- Pt$_{2}$GeSi (space group Pmc2$_{1}$, #26): r2SCAN meta-GGA density of states within about 0.2 eV of the Fermi energy 0.221 states/eV per atom
- NiCl$_{2}$, ultrathin sheet, in-plane ε$_{xx}$ = ε$_{yy}$ = +2.4%: PBE+U highest spin moment of any atom 1.711 μB, E$_{strain}$ 7.660 meV per atom, mean in-plane stress (σ$_{xx}$ + σ$_{yy}$)/2 (negative in compression) 1.345 N/m
- BaSnTi2O6 (space group Pmm2): GGA-PBEsol bulk modulus K 75 GPa
- Os$_{2}$Si$_{3}$ (space group Pbcn, #60): GGA-PBEsol cell volume per atom 14.0 Å³/atom [lab value: volume 13.74 Å³/atom (diffraction)]
- SiGe (space group C2/m, #12), (100)-plane biaxial strain: +1.5%: GW (G₀W₀@PBE) calculated VBM–CBM gap 0.77 eV [lab value: Si0.5Ge0.5 (alloy, amorphous): optical gap 1.45 eV (film, hydrogenated a-Si,Ge:H, about 50 at.% Ge, glow discharge, Tauc plot)]
- Lu$_{2}$Ge$_{2}$O$_{5}$ (space group P$\bar{3}$m1, #164): rev-vdW-DF2 cell volume per atom 14.3 Å³/atom
- IrNi$_{3}$ (space group Pmm2, #25): BLYP density of states within about 0.2 eV of the Fermi energy 1.784 states/eV per atom, Fermi velocity averaged over the Fermi surface 1.804 10⁵ m/s, electron spin polarization in an energy window around E$_{F}$ -47.12 %, highest spin moment of any atom 0.742 μB
- WCrO6 (space group P21), +1.8% shear strain between [001] and [100]: PET-OMAD-S (machine-learned potential) E$_{strain}$ 0.694 meV per atom, shear stress τ 0.927 GPa
- Rb6MnFeO5 (space group Cm): PBE+U magnetic moment 0.08 μB per atom
- InTe-II: AM05 calculated VBM–CBM gap 0.00 eV [lab value: InTe (tetragonal TlSe-type, I4/mcm): band gap 0.4 eV (77 K, scanning tunnelling spectroscopy)]
- HfSnS$_{2}$Se$_{2}$ (space group P3m1, #156), (0001)-plane biaxial strain: -3%: PBE+D3(BJ) E$_{strain}$ 20.77 meV per atom, avg. in-plane stress (+ = tension) -4.955 GPa
- Mn$_{6}$PbGe (space group P4/mmm, #123): PET-OMat-S (machine-learned potential) (remark: not the ground state; without LO-TO splitting) highest phonon wavenumber at q = 0 (without LO–TO splitting) 279 1/cm
- ordered In0.5Ga0.5AlO3 (space group No. 146), biaxially strained by +1% in the (0001) plane: GGA-PBE electron band mass 0.27 m_0
- HfZrSnO6 (space group No. 156): SevenNet-0 (machine-learned potential) bulk modulus K 211 GPa
- InB$_{2}$N$_{2}$Sb (space group Cm, #8): GGA-PBEsol calculated minimum vertical band gap 0.374 eV
- InCl, sheet, on the lattice of InBr: HSE06@PBE ionisation energy 6.04 eV
- SnSi$_{4}$C$_{5}$ (space group P3m1, #156): GGA-PBEsol electron band mass 0.41 m_0
- antifluorite Li$_{2}$S (space group Fm$\bar{3}$m, #225): HSE06@PBE calculated minimum vertical band gap 5.263 eV
- ZrTiH2 (space group Pmmm): PW91 density of states within about 0.2 eV of the Fermi energy 0.615 states/eV per atom, Fermi velocity averaged over the Fermi surface 2.783 10⁵ m/s
- TiB (space group Pnma), -0.5% biaxial strain in the (001) plane: DFT-LDA density of states within about 0.2 eV of the Fermi energy 0.503 states/eV per atom, E$_{strain}$ 1.253 meV per atom, avg. in-plane stress (+ = tension) -2.915 GPa
- AuCdSn$_{2}$ (space group P$\bar{3}$m1, #164), (10$\bar{1}$0)-plane biaxial strain: -1.5%: GGA-PBEsol density of states within about 0.2 eV of the Fermi energy 0.364 states/eV per atom, E$_{strain}$ 2.403 meV per atom, avg. in-plane stress (+ = tension) -1.095 GPa
- AgCuCoSn (space group F$\bar{4}$3m, #216), P = 10 GPa: GGA-PBE calculated VBM–CBM gap 0.00 eV
- In$_{3}$GaSe$_{3}$S (space group P3m1, #156): rVV10 formation energy -0.51 eV/atom
- B6N5P (space group Cm), -2.4% biaxial strain in the (001) plane: HSE06@PBE calculated minimum vertical band gap 2.901 eV